Calculated properties

Calculations on LaPtGa₂Al (space group Imm2) with PET-OMat-S (machine-learned potential) yield a volume of 20 Å³/atom.

Calculations on Ir-site Co in Sc₂Ir (space group Fd3̄m) (1 of 8 replaced) with r²SCAN yield a substitution energy of 2.1 eV.

With HSE12s, we obtain for neutral Ni on the Zr site in ZrFeNiSi₂ (space group I4̄m2) (periodic cell with 25 atoms) a density of states within about 0.4 eV of the Fermi level of 0.335 states/eV per atom.

Calculations on a neutral Pd vacancy defect (10-fold site) in Pd₇InBi₂Te₂ (space group I4/mmm) (24-atom host supercell, chemical potentials taken from the elemental phases) with PET-OMAD-S (machine-learned potential) yield a formation energy of 1.2 eV.

With HSE06, we obtain for CdS (space group Pmmn) a volume of 28 Å³/atom. In experiments on CdS (F-43m), the volume is 24.81 Å³/atom (diffraction).

Calculations on As-site Te in Cd₂Ge₂P₃As (space group C2) (1 of 4 replaced) with r²SCAN (remark: doubtful) yield a substitution energy of 0.9 eV.

With r²SCAN, we obtain for Ga-site Ir in MAX-phase V₂GaC (12.5% Ir doping) a lattice constant a of 2.912 Å, a lattice constant c of 12.82 Å, a mean distance from the doped site to its 12 nearest neighbours of 2.804 Å and a change in volume per atom of -0.129 %.

With r²SCAN, we obtain for Se-site Cl in NbMoS₃Se (space group P1) (1 of 6 replaced) (remark: doubtful: it includes the strain energy of another functional's geometry) a substitution energy of -1.1 eV.

Calculations on Si-site Ge (site 1 of 2) in delta′-SrSiO₃ (1 of 8 replaced) with HSE06 yield a lattice constant a of 7.501 Å, a lattice constant b of 6.124 Å, a lattice constant c of 13.51 Å, a mean distance from the doped site to its 4 nearest neighbours of 1.754 Å and a change in volume per atom of 0.955 %.

Calculations on MgAgPdZn (space group Pmmm) with r²SCAN yield a density of states within about 0.4 eV of the Fermi level of 0.328 states/eV per atom.

With PBEsol, we obtain for the (001) facet of V₄SbSe₈ (space group F4̄3m) (5.1-Å-thick slab) a surface energy of 0.3 J/m2.

With PBEsol, we obtain for Ga-site Li in InGaZnO₄ (space group R3m) (1 of 7 replaced) a net spin moment of the cell of 2 μB and a largest spin moment on one atom of 0.220 μB.